Calculated properties

formula & space group & system & measured & method & mean atomic volume [Å³/atom] \\
\hline
O3-ScNaO$_{2}$ & R-3m & at 8 GPa & ScNaO2 (R-3m) at ambient pressure: volume = 11.77 Å³/atom (diffraction) & WC & 10.9 \\